First-principles data

HSE06 predicts that Nb4W2CoAg (R-3m) has a density of electronic states g(E) within roughly 0.2 eV on either side of the Fermi level of 0.498 states/eV per atom, a spin polarization P close to the Fermi level of 14.42 % and a highest spin moment of any atom of 1.950 Bohr magnetons.
HSE06 predicts that Cr₇Ge (Pm3̄, cubic) has a Poisson's ratio from the Hill-averaged bulk and shear moduli of 0.317, a polycrystalline longitudinal elastic wave velocity vl of 7.311 km s⁻¹, a polycrystalline transverse sound velocity of 3.783 km s⁻¹ and a Debye temperature from elastic constants of 559.8 K.
PBEsol predicts that FeCuO₃ (R3̄, rhombohedral) has a Debye temperature from elastic constants of 393.1 K.
PBEsol predicts that nickeline (nickel monoarsenide) (P6₃/mmc, hexagonal) has a calculated density of 7.978 g/cm3, a ⟨dNN⟩ of 2.420 Å, a cell length a of 3.601 Å, a cell length c of 4.952 Å and a ⟨dNN⟩ (Ni site, 8-fold coordination) of 2.434 Å. As measured, NiAs (P63/mmc) has a density of 7.784 g/cm³ (nickeline) and a = 3.609, c = 5.019 Å (niccolite).
PBEsol gives Fe₅Mn₃ (I4/mmm, tetragonal) a C13 of 215.1 GPa, a C33 of 316.7 GPa, a C44 of 170.7 GPa, a highest spin moment of any atom of 2.123 Bohr magnetons, a Poisson's ratio from the Hill-averaged bulk and shear moduli of 0.314 and a polycrystalline longitudinal elastic wave velocity vl of 6.715 km s⁻¹.
r2SCAN gives Sc2Ti2BiSb (Cmcm) a calculated density of 6.645 g/cm3, a ⟨dNN⟩ of 2.911 Å, a cell length a of 5.760 Å, a lattice parameter b of 15.55 Å and a cell length c of 5.761 Å.
optB88-vdW predicts that ordered In₀.₄Al₀.₆As₀.₂P₀.₈ (R3m, rhombohedral) has a calculated band gap of 0.99 eV.
r2SCAN predicts that PdSn₃ (Pmmn, orthorhombic) (-0.5% biaxial strain in the (001) plane) (remark: doubtful: the k-mesh, or the interpolation on it, may be too coarse) has a density of electronic states g(E) within roughly 0.2 eV on either side of the Fermi level of 0.447 states/eV per atom.
CHGNet 0.3.0 (machine-learned potential) gives Zr₃Co₂Ga₃ (P6̄2m, hexagonal) a V/N of 17.3 Å³ per atom.
r2SCAN predicts that ordered Hf₁.₅Ti₀.₅N (Amm2, orthorhombic) (+1% biaxial strain in the (001) plane, other dimensions held) has a ⟨dNN⟩ of 2.175 Å, a shortest Ti–neighbor distance in the first coordination shell of 2.122 Å and a d_max from Ti to its first coordination shell of 2.124 Å.
PET-MAD-S 1.6 (machine-learned potential) predicts that V2Au3 (I4/mmm) has a lowest Γ-point phonon frequency excluding acoustic modes (imaginary reported as negative) of 55.01 cm-1.
PET-OMat-S (machine-learned potential) predicts that CaTi₂O₄ (Cmcm, orthorhombic) (+4.5% shear strain between [100] and [001]) has a strain energy Es of 6.178 meV per atom and a shear component of the stress tensor of 3.853 GPa.
HSE06 predicts that Sr₄GeSeBr₂ (P2/m, monoclinic) has an energy at which optical absorption first reaches 10 per micrometre of 1.600 eV, a R(589 nm) of 22.87 %, a real refractive index (589 nm) of 2.593, an Im(ñ) at 589 nm of 0.734, a real refractive index (193 nm) of 1.822 and an Im(ñ) at 193 nm of 0.932.
PBEsol predicts that Au₂AsPO₈ (P4̄, tetragonal) has a V/N of 13.1 Å³ per atom.
HSE06 gives ordered LaZnSi₀.₂₅Ge₀.₇₅ (C2, monoclinic) a density of electronic states g(E) within roughly 0.4 eV on either side of the Fermi level of 0.407 states/eV per atom.
PBEsol predicts that MnS (manganous sulfide) (P4₂/mnm, tetragonal) (at 7.5 GPa) has a magnetic moment per atom of 0.00 μB/atom.
r2SCAN+D3(BJ) gives C₁₁H₂₀N₂Se₃ (P1, triclinic) (remark: doubtful) a harmonic mean of the directional hole effective masses of 5.455 m0.
r2SCAN gives α-quartz silicon(IV) oxide (P3₂21, trigonal) an E_f of -3.02 eV/atom. When it is measured, the formation enthalpy is -911.5 kJ/mol (low-temperature quartz, 298 K).
PBEsol gives Ti₅Ir₃ (Im3̄m, cubic) a Poisson's ratio from the Hill-averaged bulk and shear moduli of 0.366, a polycrystalline longitudinal elastic wave velocity vl of 5.084 km s⁻¹, a polycrystalline transverse sound velocity of 2.340 km s⁻¹ and a Debye temperature from elastic constants of 320.5 K.
PET-OMAD-S (machine-learned potential) predicts that LiCN (lithium cyanide) (Pnma, orthorhombic) has a V/N of 16.9 Å³ per atom. Experimentally, it has a volume of 17.69 Å³/atom (diffraction).
PBEsol gives BaCoCu₂ (R3̄m, rhombohedral) a lowest Γ-point phonon frequency excluding acoustic modes (imaginary reported as negative) of 49.89 cm-1.
PBEsol predicts that MgPd₅Cd₂ (I4/mmm, tetragonal) (on the lattice of MgPd5Zn2) has a bulk modulus of 228 GPa.
rev-vdW-DF2 predicts that TiMn₂Se₆ (P3̄m1, trigonal) (at 2 GPa) has a calculated band gap of 0.00 eV.
r2SCAN+rVV10 predicts that S (R-3) (at 1.5 GPa) has a calculated band gap of 2.04 eV. As measured, S (Fddd) at ambient pressure has a band gap of 2.5 eV.
HSE06 gives YZnSn (P6₃/mmc, hexagonal) (+1% biaxial strain in the (0001) plane) (remark: doubtful) a strain energy Es of 2.041 meV per atom.
HSE06 predicts that Pb₃CdSe₄ (Amm2, orthorhombic) (remark: doubtful: it includes the strain energy of another functional's geometry) has an E_f of -0.53 eV/atom.
MACE-MPA-0 (machine-learned potential) gives MgAl₂Se₄ (Aem2, orthorhombic) a V/N of 26.1 Å³ per atom.
LDA predicts that Mg₅Cu₃ (Cmmm, orthorhombic) has a density of electronic states g(E) within roughly 0.2 eV on either side of the Fermi level of 0.302 states/eV per atom.
r2SCAN+rVV10 predicts that PdGeS₂Se (C2/m, monoclinic) (+0.75% biaxial strain in the (010) plane) has a V/N of 22.7 Å³ per atom.
WC predicts that V₂CoNiSi₂ (P4̄m2, tetragonal) (remark: doubtful) has a magnetic moment per atom of 0.05 μB/atom.
r2SCAN gives Sc3Rh2Ag3 (P-62m) (on the lattice of Sc3Co2Ag3) a calculated band gap of 0.00 eV.
r2SCAN predicts that ordered In₀.₁₂₅Ga₀.₁₂₅Al₀.₇₅Sb (Cm, monoclinic) has a me* of 0.13 m0.